First-principles data

- rhombohedral CdCs2SeSO6 (space group R3m, no. 160): PBEsol volume 17.9 Å³/atom
- tungsten disulfide, 2D sheet: HSE06@PBE ionization energy 5.91 eV
- beta-Si3N4 (space group P63/m): non-SCC DFTB (tight binding) (remark: without LO-TO splitting) top optical phonon 1150 cm-1; vs observed: highest zone-centre phonon = 1047 cm⁻¹ (Raman)
- Li2RhPtGa4 (space group R-3m), +1% biaxial strain in the (0001) plane: CHGNet 0.3.0 (machine-learned potential) volume 14.5 Å³/atom
- monoclinic B4N3P (space group Cm, no. 8), +0.75% biaxial strain in the (001) plane: PBE mean electron mass 0.44 m_e
- HfPdSi (space group Pnma), at 10 GPa: PET-MAD-S 1.6+D3(BJ) (machine-learned potential) volume 15.0 Å³/atom; vs observed: HfPdSi (Pnma) at ambient pressure: volume = 16.05 Å³/atom (diffraction)
- CdHgSe2 (space group P-4m2): r2SCAN+D3(BJ) bulk modulus 53 GPa
- monoclinic zirconium titanium nitride (Zr2Ti3N5) (space group C2/m, no. 12), +1% uniaxial strain along [001]: r2SCAN lattice constant a 10.31 Å, lattice constant b 3.094 Å, lattice constant c 7.696 Å, density 6.171 g/cm³, mean distance to the nearest neighbour 2.141 Å, shortest distance from Ti to its first shell of neighbours 2.109 Å
- monoclinic GeSi7 (space group Pm, no. 6): PBEsol shortest distance from Si to its first shell of neighbours 2.339 Å, longest distance from Si to its first shell of neighbours 2.406 Å
- 1T-HfSe2 (space group P-3m1), +0.8% biaxial strain in the (0001) plane: rVV10 computed band gap 0.31 eV; vs observed: unstrained HfSe2 (P-3m1): band gap = 1.1 eV
- InGaAlN3 (space group Cm), +3% uniaxial strain along [100], other dimensions held: PBE energy relative to the unstrained cell 9.160 meV/atom, uniaxial stress, positive in tension 7.733 GPa
- monoclinic hafnium titanium silicide (HfTi3Si4) (space group Pm, no. 6), -3% uniaxial strain along [100]: PBEsol density of states within about 0.2 eV of the Fermi level 0.273 states/eV per atom, energy relative to the unstrained cell 12.80 meV/atom, uniaxial stress, positive in tension -8.975 GPa